DFT results

According to GGA-PBEsol, an isolated sheet of sodium gallate (remark: doubtful) has an ionisation energy of 1.75 eV.
According to PBE+D3(BJ), Al4As3Sb [Amm2] (remark: doubtful) has an ε∞ (isotropic average) of 10.51.
According to GGA-PBEsol, Hf3Sb2S3 [P-62m] has a mean atomic volume of 22.2 Å3/atom.
According to PET-OMat-S (machine-learned potential), FeNiTe2 [P-3m1] has a frequency of the lowest Γ-point optical mode (negative values denote imaginary frequencies) of 89.19 cm^-1.
At the r²SCAN level, nickel monosilicide(001) surface [Pmmn] (9.4-Å-thick slab) shows a work function of 4.62 eV. In experiments on NiSi (Pnma), the work function is 4.82 eV.
According to HSE, ScInAl2N4 [Pm] has a calculated VBM–CBM gap of 3.28 eV.
At the GGA-PBEsol level, cupric oxide(101) surface [P42/mmc] (5.0-Å-thick slab) shows a work function of 5.65 eV. In experiments on CuO (C2/c), the work function is 5.34 eV (photoelectric threshold of semiconductor, surface possibly not fully clean).
At the PBE+D3(BJ) level, As at the Se position (AsSe) (next to 3 Bi) in MnBi2Se2Te2 [P1] (1 out of 8) shows a substitution energy E_sub of 0.96 eV.
At the LDA level, a neutral vacant O site (VO) (next to 4 Cr) in a sheet of Cr3AlO4Cl4 (24 atoms per supercell) (remark: doubtful) shows an E_vac − E_CBM of 5.21 eV.
According to r²SCAN, Fe at the Al position (FeAl) (next to 5 Al and 6 Cu) in eta2-AlCu (1 out of 15) has a N(E) within ~0.4 eV of EF of 0.237 states/eV per atom, a spin polarization around the Fermi energy of -12.27 %, a net μ_spin per cell of 2.954 μ_B and a largest on-site spin moment of 2.863 μ_B.
According to HSE, a (100)-oriented slab of KMgBi (slab thickness of about 7 Å, indexed in the ordered cell, K atoms nearest the surface replaced with Tl) has an ionisation energy of 4.65 eV.
According to HSE06@PBE, wurtzite silicon carbide(11-20) surface (film thickness: 9.2 Å, termination: H) has a calculated VBM–CBM gap of 3.82 eV. Experiment gives bulk SiC (2H, P63mc) a band gap of 3.3 eV (298 K, indirect, approximate).
According to AM05, ordered CsI0.75Br0.25 [Im-3m] has a bulk modulus B0 of 12 GPa.
At the SevenNet-l3i5 (machine-learned potential) level, PtBiSb [R3] shows a bulk modulus B0 of 90 GPa.
At the GGA-PBEsol level, ordered Ge0.5Si0.5O2(110) surface [C2221] (15.0-Å-thick slab) shows an E_vac − E_CBM of 4.33 eV.
At the LDA level, delta-NbNi3 shows an E_form of -0.36 eV atom⁻¹. In the lab, it shows a formation enthalpy of -130 kJ/mol, or -0.33 eV per atom (give or take 0.049, by calorimetry).
At the GGA-PBE level, ordered In0.5Al1.5O3 [R3] shows a conduction-band effective mass of 0.36 m_0.
At the revPBE+D3 level, Al3BP4 [P-43m] shows a bulk modulus B0 of 100 GPa.
According to GGA-PBEsol, an isolated sheet of AlB3N4 has an E_vac − E_CBM of 1.48 eV.
According to MACE-MPA-0 (machine-learned potential), Li2TaNbO6 [R-3] has a frequency of the lowest Γ-point optical mode (negative values denote imaginary frequencies) of -115.8 cm^-1.
According to rev-vdW-DF2, Bi at the Te position (BiTe) (next to 3 Sb) in ScGe2SbTe5 [P3m1] (5% Bi doping) has a lattice constant a of 4.198 angstrom, a unit-cell edge length c of 17.22 angstrom, an average distance from the dopant site to its 3 nearest neighbors of 3.020 angstrom and a volumetric strain based on volume per atom of 0.045 %.
At the r²SCAN level, ordered Sn0.25Si0.25Ge0.5 [P-4m2] shows a G_VRH of 46.95 GPa, a Young's modulus (Voigt–Reuss–Hill average) of 114.2 GPa, a mixing energy relative to SiGe and SnGe in the F-43m structure of 49.48 meV/atom, a Voigt-Reuss-Hill Poisson ratio ν_VRH of 0.216, a longitudinal sound speed in the polycrystalline material of 5.148 km/s and an aggregate shear-wave velocity VS of 3.097 km/s.
At the LDA level, CdCl2-type nickel(II) iodide [R-3m] (remark: not the ground state) shows a net magnetic moment μ of 0.66 Bohr magnetons per atom.
At the GGA-PBEsol level, ordered InP0.6As0.4(11-20) surface [R3m] (8.4-Å-thick slab) shows an E_vac − E_CBM of 4.01 eV.